Computed values

[DFT (PBEsol)] HfSi₇C₈ in Pm: Voigt–Reuss–Hill shear modulus = 125.7 GPa, Hill Young's modulus EH = 313.4 GPa, Poisson's ratio (Voigt–Reuss–Hill average) = 0.247, isotropic aggregate VP = 9.159 km s⁻¹, speed of sound (shear waves, polycrystal) = 5.309 km s⁻¹
[PET-OMat-S (machine-learned potential)] Au₅Pd₃ in P4mm: Voigt–Reuss–Hill shear modulus = 26.02 GPa, Hill Young's modulus EH = 73.78 GPa, C11 = 179.5 GPa, C12 = 120.8 GPa, C13 = 144.8 GPa, C33 = 165.4 GPa
[MACE-MPA-0 (machine-learned potential)] GaIn₂LuO₆ in R3: Voigt–Reuss–Hill shear modulus = 67.51 GPa, Hill Young's modulus EH = 177.8 GPa, C11 = 279.4 GPa, C12 = 138.9 GPa, C13 = 104.2 GPa, C33 = 219.8 GPa
[DFT-LDA] selenium in P3₁21: Voigt–Reuss–Hill shear modulus = 26.44 GPa, Hill Young's modulus EH = 64.73 GPa; vs measured: shear modulus = 6.46 GPa (gray), Young's modulus = 24 GPa
[PET-MAD-S 1.6 (machine-learned potential)] B2Al5P2As5 in R3m: Voigt–Reuss–Hill shear modulus = 52.34 GPa, Hill Young's modulus EH = 129.8 GPa, C11 = 151.4 GPa, C12 = 45.45 GPa, C13 = 41.06 GPa, C33 = 192.6 GPa
[PET-OMAD-S (machine-learned potential)] Ti₂Ge₂SeS in P4mm: Voigt–Reuss–Hill shear modulus = 70.24 GPa, Hill Young's modulus EH = 175.5 GPa, C11 = 201.5 GPa, C12 = 93.92 GPa, C13 = 64.44 GPa, C33 = 202.2 GPa
[DFT-LDA] ordered InTe₀.₅Se₀.₅ in R3m (remark: doubtful): Voigt–Reuss–Hill shear modulus = 14.23 GPa, Hill Young's modulus EH = 36.45 GPa, C11 = 63.48 GPa, C12 = 20.41 GPa, C13 = 15.49 GPa, C33 = 33.31 GPa
[MACE-MPA-0 (machine-learned potential)] BiRuSc₂O₆ in R3: Voigt–Reuss–Hill shear modulus = 41.94 GPa, Hill Young's modulus EH = 114.2 GPa, C11 = 199.2 GPa, C12 = 120.0 GPa, C13 = 108.0 GPa, C33 = 173.8 GPa
[rigid-ion Morse (force field)] ordered Mg₀.₂Zn₀.₈O in R3m: Voigt–Reuss–Hill shear modulus = 36.23 GPa, Hill Young's modulus EH = 100.3 GPa, C11 = 216.3 GPa, C12 = 118.0 GPa, C13 = 100.4 GPa, C33 = 233.7 GPa
[PET-OMat-S (machine-learned potential)] ordered SrGa₁.₅Al₂.₅ in P2: Voigt–Reuss–Hill shear modulus = 23.32 GPa, Hill Young's modulus EH = 60.93 GPa
[SevenNet-0 (machine-learned potential)] CuCaSe₂ in P4/mmm: Voigt–Reuss–Hill shear modulus = 9.76 GPa, Hill Young's modulus EH = 27.47 GPa, C11 = 106.8 GPa, C12 = 62.55 GPa, C13 = 23.04 GPa, C33 = 56.66 GPa
[DFT (PBEsol)] SrCaSn2O6 in P4/mmm: Voigt–Reuss–Hill shear modulus = 88.80 GPa, Hill Young's modulus EH = 224.8 GPa, C11 = 314.3 GPa, C12 = 84.12 GPa, C13 = 81.77 GPa
[PET-OMat-S (machine-learned potential)] Cd₂SnSeTe₂ in P-3m1: Voigt–Reuss–Hill shear modulus = 20.62 GPa, Hill Young's modulus EH = 53.85 GPa, C11 = 72.56 GPa, C12 = 32.56 GPa, C13 = 33.75 GPa, C33 = 70.56 GPa
[MACE-MPA-0 (machine-learned potential)] MoW₂Ge₂Si₄ in Cm: Voigt–Reuss–Hill shear modulus = 167.6 GPa, Hill Young's modulus EH = 408.0 GPa
[MACE-MPA-0 (machine-learned potential)] Sn₂CSi₅ in Cm: Voigt–Reuss–Hill shear modulus = 20.16 GPa, Hill Young's modulus EH = 54.89 GPa
[SevenNet-l3i5 (machine-learned potential)] AlGaAsSb in P3m1: Voigt–Reuss–Hill shear modulus = 24.87 GPa, Hill Young's modulus EH = 64.62 GPa, C11 = 88.14 GPa, C12 = 38.02 GPa, C13 = 32.25 GPa, C33 = 101.4 GPa
[PET-OMat-S (machine-learned potential)] GaBAsSb in R3m: Voigt–Reuss–Hill shear modulus = 48.14 GPa, Hill Young's modulus EH = 118.7 GPa, C11 = 142.0 GPa, C12 = 40.68 GPa, C13 = 34.17 GPa, C33 = 165.1 GPa
[SevenNet-l3i5 (machine-learned potential)] Sn₂PbBaO₆ in P4/mmm: Voigt–Reuss–Hill shear modulus = 83.78 GPa, Hill Young's modulus EH = 209.7 GPa, C11 = 255.9 GPa, C12 = 84.64 GPa, C13 = 80.18 GPa, C33 = 262.5 GPa
[MACE-MPA-0 (machine-learned potential)] NbLuC₂ in R-3m: Voigt–Reuss–Hill shear modulus = 136.7 GPa, Hill Young's modulus EH = 339.6 GPa, C11 = 412.0 GPa, C12 = 121.0 GPa, C13 = 146.1 GPa, C33 = 334.6 GPa
[MACE-MPA-0 (machine-learned potential)] chromium niobate in Cmmm: Voigt–Reuss–Hill shear modulus = 90.37 GPa, Hill Young's modulus EH = 237.2 GPa, Poisson's ratio (Voigt–Reuss–Hill average) = 0.312, isotropic aggregate VP = 8.057 km s⁻¹, speed of sound (shear waves, polycrystal) = 4.211 km s⁻¹, Debye temperature ΘD from the average sound velocity = 624.2 K; vs measured: CrNbO4 (alloy, P42/mnm): shear modulus = 100 GPa, Young's modulus = 253 GPa
[SevenNet-l3i5 (machine-learned potential)] LiAuB2C2 in P-3m1: Voigt–Reuss–Hill shear modulus = 49.07 GPa, Hill Young's modulus EH = 128.5 GPa, C11 = 481.2 GPa, C12 = 198.3 GPa, C13 = -8.77 GPa, C33 = 89.72 GPa
[PET-OMat-S (machine-learned potential)] Zn2GeSiN4 in Pc: Voigt–Reuss–Hill shear modulus = 104.6 GPa, Hill Young's modulus EH = 261.9 GPa
[DFT (PBE)] ordered Cs₀.₅Rb₀.₅Cl in P-3m1: Voigt–Reuss–Hill shear modulus = 6.51 GPa, Hill Young's modulus EH = 16.69 GPa, C11 = 19.20 GPa, C12 = 9.38 GPa, C13 = 7.58 GPa
[PET-OMat-S (machine-learned potential)] bcc rubidium: Voigt–Reuss–Hill shear modulus = 0.54 GPa, Hill Young's modulus EH = 1.56 GPa, C11 = 4.24 GPa, C12 = 3.86 GPa, C44 = 1.04 GPa, Poisson's ratio (Voigt–Reuss–Hill average) = 0.435; vs measured: shear modulus = 0.91 GPa (bcc, 298 K), Young's modulus = 2.35 GPa (bcc, 300 K, annealed), C11 = 2.96 GPa (cubic, single crystal, 170 K), C12 = 2.44 GPa (single crystal, 298 K), C44 = 1.71 GPa (cubic, single crystal, 170 K), Poisson's ratio = 0.352 (Voigt-Reuss-Hill average of measured elastic constants)
[GFN1-xTB (tight binding)] ordered NiGe₀.₂₅Si₀.₇₅ in Pm (remark: doubtful: it relaxed to a cell whose proportions differ from the given one's by over 8%): Voigt–Reuss–Hill shear modulus = 23.90 GPa, Hill Young's modulus EH = 65.91 GPa
[SevenNet-l3i5 (machine-learned potential)] CdMnSeTe in Cm: Voigt–Reuss–Hill shear modulus = 11.55 GPa, Hill Young's modulus EH = 31.69 GPa
[MACE-MPA-0 (machine-learned potential)] GaBaGeH in P3m1: Voigt–Reuss–Hill shear modulus = 27.38 GPa, Hill Young's modulus EH = 66.73 GPa, C11 = 87.55 GPa, C12 = 23.86 GPa, C13 = 22.24 GPa, C33 = 53.51 GPa
[PET-OMat-S+D3(BJ) (machine-learned potential)] Sn₅Ge₆Si₃ in R3m: Voigt–Reuss–Hill shear modulus = 32.86 GPa, Hill Young's modulus EH = 81.09 GPa, C11 = 98.60 GPa, C12 = 28.54 GPa, C13 = 22.81 GPa, C33 = 111.7 GPa
[EAM (force field)] FePd₃ in Pm-3m, at the lattice parameters of Co₃Fe: Voigt–Reuss–Hill shear modulus = 95.08 GPa, Hill Young's modulus EH = 267.3 GPa, C11 = 520.8 GPa, C12 = 449.5 GPa, C44 = 178.8 GPa, Poisson's ratio (Voigt–Reuss–Hill average) = 0.406
[PET-OMat-S (machine-learned potential)] chalcopyrite CdSnAs2 in I-42d: Voigt–Reuss–Hill shear modulus = 19.10 GPa, Hill Young's modulus EH = 49.81 GPa, C11 = 57.18 GPa, C12 = 33.75 GPa, C13 = 35.17 GPa, C33 = 58.39 GPa; vs measured: Young's modulus = 75 GPa
[SevenNet-0 (machine-learned potential)] InSc₄YN₆ in C2/m: Voigt–Reuss–Hill shear modulus = 94.07 GPa, Hill Young's modulus EH = 242.1 GPa, Poisson's ratio (Voigt–Reuss–Hill average) = 0.287, isotropic aggregate VP = 7.731 km s⁻¹, speed of sound (shear waves, polycrystal) = 4.227 km s⁻¹, Debye temperature ΘD from the average sound velocity = 608.1 K
[MACE-MPA-0 (machine-learned potential)] Pd₃Pt₃Sb₂ in I-4m2: Voigt–Reuss–Hill shear modulus = 31.95 GPa, Hill Young's modulus EH = 90.16 GPa, C11 = 205.3 GPa, C12 = 150.2 GPa, C13 = 154.9 GPa, C33 = 189.7 GPa